Bi2CaO6Sn [R-3, No. 148] by HSE06@PBE => calculated smallest direct gap 3.991 eV
As2MnNi [P-3m1, No. 164], (0001)-plane biaxial strain: -1.2% by MACE-MPA-0 (machine-learned potential) (remark: not the ground state; doubtful: it relaxed to a cell whose proportions differ from the given one's by over 8%) => volume 15 Å³ per atom
AlInO3 [R3, No. 146] by PBE+D4 => electron effective mass 0.26 electron masses
LuO7ScSi2 [C2, No. 5], (100)-plane biaxial strain: +1.2% by DFT (PBE) => calculated band gap 4.7 eV
HfN (hafnium nitride) [P63/mmc, No. 194] by PET-OMat-S (machine-learned potential) => formation energy -1.8 eV per atom; vs expt.: HfN (NaCl type, Fm-3m): formation enthalpy -369.4 kJ/mol, or -1.914 eV/atom
PbSb2Te4, 2D slab by r2SCAN meta-GGA => mean in-plane Young's modulus of the sheet 78.50 N/m
MgCl2 (magnesium chloride) [Ibam, No. 72] by HSE06 hybrid DFT => calculated band gap 6.4 eV; vs expt.: MgCl2 (R-3m): band gap 9.2 eV
HfN3Zr2 [Immm, No. 71], (100)-plane biaxial strain: -1% by PET-OMat-S (machine-learned potential) => energy relative to the unstrained cell 3.340 meV/atom, mean in-plane stress, positive in tension -4.540 GPa
NbO6PbSr2 [P4/mmm, No. 123] by r2SCAN meta-GGA => volume 15 Å³ per atom
Ge2O8SiSn [C2/m, No. 12], (001)-plane biaxial strain: -1.5% by DFT-LDA => hole mass (harmonic mean over directions) 1.377 m_e, energy relative to the unstrained cell 5.413 meV/atom, mean in-plane stress, positive in tension -6.182 GPa
GeIn2Lu [P4/mmm, No. 123] by PET-MAD-S 1.6 (machine-learned potential) => bulk modulus 68 GPa
As2Co2Sr [I4/mmm, No. 139], shear strain of +2.25% between the [001] and [110] directions by DFT (PBEsol) => magnetic moment 0.2 μB per atom
CdZnO2 [P4/mmm], on the lattice of MgZnO2 by DFT (PBE) (remark: without LO-TO splitting) => highest zone-center phonon 644 cm⁻¹
BaAl2TiO6 [R32], at 4.5 GPa by PET-OMat-S+D3(BJ) (machine-learned potential) => volume 11 Å³ per atom
CMoN3Ti3 [Amm2, No. 38], (001)-plane biaxial strain: -3% by MACE-MPA-0 (machine-learned potential) => energy relative to the unstrained cell 39.42 meV/atom, mean in-plane stress, positive in tension -23.84 GPa
H5Ti4 [P-42m, No. 111], (001)-plane biaxial strain: +3% by DFT (PBEsol) => density of states within about 0.2 eV of the Fermi level 0.589 states/eV per atom, energy relative to the unstrained cell 5.877 meV/atom, mean in-plane stress, positive in tension 3.631 GPa
AlGa2InP4 [Cm, No. 8], at 1.5 GPa by DFT (PBEsol) => volume 21 Å³ per atom
HfOS3Sn [Cm, No. 8], under uniaxial strain of +1.2% in the [010] direction by r2SCAN meta-GGA => lattice constant a 8.102 Å, lattice constant b 8.579 Å, lattice constant c 7.277 Å, density 5.394 g/cm³, mean distance to the nearest neighbour 2.238 Å, shortest distance from Hf to its first shell of neighbours 1.913 Å
stannite CZTSe by r2SCAN meta-GGA => volume 23 Å³ per atom; vs expt.: volume 22.93 Å³/atom (diffraction)
La2Si3Y2 [P-6m2, No. 187], at 1.5 GPa by DFT (PBE) => volume 31 Å³ per atom
CN2Nb2W [Ima2, No. 46] by r2SCAN meta-GGA (remark: doubtful: it includes the strain energy of another functional's geometry) => energy relative to the Amm2 order 5.519 meV/atom
BeSO4 (beryllium sulfate) [I-4, No. 82], under uniaxial strain of -1% in the [110] direction by MACE-MPA-0 (machine-learned potential) => volume 12 Å³ per atom; vs expt.: unstrained BeSO4 (I-4): volume 11.59 Å³/atom (diffraction)
Cd5Pt5Sr2 [P-6m2, No. 187] by DFT (PBE) => density of states within about 0.4 eV of the Fermi level 0.410 states/eV per atom
cubic spinel germanium nitride by DFT (PBEsol) => density 6.522 g/cm³, mean distance to the nearest neighbour 1.925 Å, lattice constant a 8.232 Å, mean distance from the Ge site to its first shell of neighbours 1.970 Å; vs expt.: density 6.57 g/cm³ (γ, spinel), a = 8.213 Å (γ, spinel)
AgAlCs2H6 [Fm-3m, No. 225] by revTPSS => volume 15 Å³ per atom
GeN4Sn2 [P21/m, No. 11], (001)-plane biaxial strain: +3% by DFT (PBE) => lattice constant a 8.886 Å, lattice constant b 3.444 Å, lattice constant c 8.564 Å, density 5.402 g/cm³, mean distance to the nearest neighbour 1.957 Å, shortest distance from N to its first shell of neighbours 1.853 Å
HfO2 (hafnia) [P42/nmc, No. 137] by CHGNet 0.3.0 (machine-learned potential) => lowest optical phonon at the zone centre (negative if imaginary) -42.21 cm⁻¹
CPt4 [Pm-3m, No. 221] by DFT (PBE) => formation energy 0.5 eV per atom
1T-hafnium diselenide [P-3m1, No. 164] by PBE+D3(BJ) => bulk modulus 37 GPa
PtTi [Pm-3m, No. 221], in the HfPt lattice by r²SCAN+rVV10 => density of states within about 0.2 eV of the Fermi level 1.506 states/eV per atom, mean Fermi velocity 3.525 10⁵ m/s, spin polarisation near the Fermi level 45.92 %, largest spin moment on one atom 0.681 μB
Al2InN3 [P3m1, No. 156], (0001) plane strained biaxially by -4.5%, remaining dimensions unchanged by PBE0@PBE => calculated band gap 3.0 eV
SnSi3CGe3 [Pmm2] by GFN1-xTB (tight binding) => volume 21 Å³ per atom